Calculated properties

Within r²SCAN, CoSb2-type rhodium diphosphide is found to have a V/N of 14.9 Å^3/atom.
Tl2PtIBr5 [I4mm, No. 107] was studied in LDA, where its V/N equals 28.4 Å^3/atom.
Within GGA-PBEsol, molybdenum trisulfide [Imma, No. 74] is found to have a V/N of 18.6 Å^3/atom.
AgCd2GaSe2S2 [Fmm2] was studied in MACE-MPA-0 (machine-learned potential), where its V/N equals 26.1 Å^3/atom.
In the lab, Pt (Fm-3m) shows a volume of 15.09 Å³/atom (diffraction). platinum was studied in HSE, where its V/N equals 15.1 Å^3/atom.
Within HSE, Ni2PdO4 [Cmmm, No. 65] (remark: not the ground state) is found to have a V/N of 10.7 Å^3/atom.
Within SevenNet-l3i5 (machine-learned potential), Cr2InGaO8 [Imm2, No. 44] is found to have a V/N of 10.9 Å^3/atom.
Experimentally, NaMnCl3 (R-3) has a volume of 23.36 Å³/atom (diffraction). ilmenite-type sodium manganese trichloride was studied in HISS, where its V/N equals 23.6 Å^3/atom.
BaPb2I6 [R-3m, No. 166] was studied in rVV10, where its V/N equals 45.2 Å^3/atom.
D03 Ta3W [Fm-3m] was studied in SOGGA, where its V/N equals 17.0 Å^3/atom.
Measurements on MgTiO3 (R-3) find a volume of 10.25 Å³/atom (diffraction). Within GGA-PBEsol, geikielite (magnesium titanate) is found to have a V/N of 10.2 Å^3/atom.
Within r2SCAN+rVV10, TaTiMoS6 [P3m1, No. 156] is found to have a V/N of 18.9 Å^3/atom.
Within SevenNet-0 (machine-learned potential), MnCo [Pm-3m, No. 221] is found to have a V/N of 10.8 Å^3/atom.
CuNiSn4 [P4/mmm, No. 123] was studied in r2SCAN+rVV10, where its V/N equals 20.8 Å^3/atom.
Experimentally, Li2ZnBr4 (Pnma) has a volume of 24.79 Å³/atom (diffraction). lithium zinc bromide [I-4, No. 82] was studied in GGA-PBEsol, where its V/N equals 26.4 Å^3/atom.
HfV2Rh9 [P-3m1, No. 164] (+1.6% biaxial strain in the (0001) plane) was studied in r²SCAN, where its V/N equals 14.3 Å^3/atom.